Calculated properties

crystal & symmetry & system & theory & formation energy [eV/atom] & measured \\
\hline
CaGeTe$_2$ & Pm, #6 & - & r2SCAN+rVV10 & -0.95 & - \\
SrBiSb & P21/m & - & r2SCAN+rVV10 & -0.78 & - \\
Mg$_2$Ir$_3$Si & Cmcm, #63 & non-spin-polarized & r2SCAN meta-GGA & -0.59 & - \\
Sr$_3$MgNb$_2$O$_9$ & P$\bar{3}$m1, #164 & - & r2SCAN meta-GGA & -3.21 & - \\
Pd$_3$W$_4$S$_{14}$ & P312, #149 & - & optB86b-vdW & -0.59 & - \\
4H-SnSe2 & P63mc & - & r2SCAN+rVV10 & -0.44 & SnSe2 (P-3m1): formation enthalpy = -0.43 eV/atom (298 K, thermochemical tables) \\
HT-CuCN & R3m & - & r2SCAN meta-GGA & 0.35 & CuCN (phase not stated): formation enthalpy = 96.2 kJ/mol (298 K) \\
AgAuF$_4$ & P4/mbm, #127 & - & r2SCAN+rVV10 & -1.28 & - \\
ScPtZnGa & F$\bar{4}$3m, #216 & - & r2SCAN meta-GGA & -0.74 & - \\
antiperovskite Mg$_3$AsN & Pm$\bar{3}$m, #221 & - & r2SCAN+rVV10 & -0.92 & - \\
TiRu2Zn & Fm-3m & - & r2SCAN meta-GGA & -0.38 & - \\
ScMoB4 & Cmmm & - & r2SCAN meta-GGA & -0.65 & - \\
RbYHgS$_3$ & P2$_1$/m, #11 & - & r2SCAN+rVV10 & -1.46 & - \\
ZnBe4Se5 & I-4m2 & - & r2SCAN meta-GGA & -0.90 & - \\
IrI3F2 & P2/m, No. 10 & treated as non-magnetic & rev-vdW-DF2 & -0.66 & - \\
grattarolaite (Fe$_3$O$_3$(PO$_4$)) & R3m, #160 & - & r2SCAN+U & -1.97 & - \\